First-principles data

Q: What does r2SCAN meta-GGA give for orthorhombic Bi2Ca2Sr2O (Imm2)?
A: The computed band gap is 1.18 eV.

Q: What does DFT (PBEsol) give for the (100) surface of KCo2SbAs (I4mm) (3.8 Å film)?
A: The computed band gap is 0.00 eV.

Task: estimate the r2SCAN meta-GGA result for rhombohedral Ag2HN (R3m).
Answer: computed band gap 0.00 eV

Task: estimate the PBE+D3 result for the (110) surface of zinc-blende AlAs (F-43m) (6.0 Å film).
Answer: computed band gap 0.25 eV
In experiments on bulk AlAs (F-43m), the band gap is 2.2 eV (298 K).

Task: estimate the r2SCAN meta-GGA result for orthorhombic GaIn4As5 (Imm2).
Answer: computed band gap 0.00 eV
Measurements on In0.8Ga0.2As (alloy, zinc blende, F-43m) find a band gap of 0.56 eV (film, 77 K, photoluminescence).

Task: estimate the HSE06@PBE result for the (111) surface of vacancy-ordered double perovskite SnCs2Cl6 (Fm-3m) (11.9 Å thick film).
Answer: computed band gap 4.20 eV
In experiments on bulk SnCs2Cl6 (Fm-3m), the optical gap is 4.89 eV (powder, diffuse reflectance).

Task: estimate the HSE06 hybrid DFT result for a (11-20)-oriented film of GaLiSe2 (~8 Å thick, indexed on the ordered crystal's axes, outermost Se replaced by S).
Answer: computed band gap 2.36 eV

Task: estimate the LAK result for the (001) surface of orthorhombic perovskite MgGeO3 (5.0 Å thick film).
Answer: computed band gap 2.90 eV
In the lab, bulk MgGeO3 (Pbca) shows an optical gap of 5.68 eV (polycrystal, 295 K, diffuse reflectance).